First-principles data

PBEsol+SOC predicts that tetragonal CaRuO4 (#88) (-0.5% equibiaxial strain in (001)) has a highest spin magnetic moment among all atomic sites of 0.972 Bohr magnetons and a highest atom-resolved orbital moment mL in absolute value of 0.052 Bohr magnetons.
In experiments on MnS (Fm-3m), the ordered moment is 4.54 μB (powder, for Mn, 4.2 K, neutron diffraction). GGA-PBEsol gives orthorhombic MnS (manganese(II) sulfide) (#36) a highest spin magnetic moment among all atomic sites of 3.804 Bohr magnetons.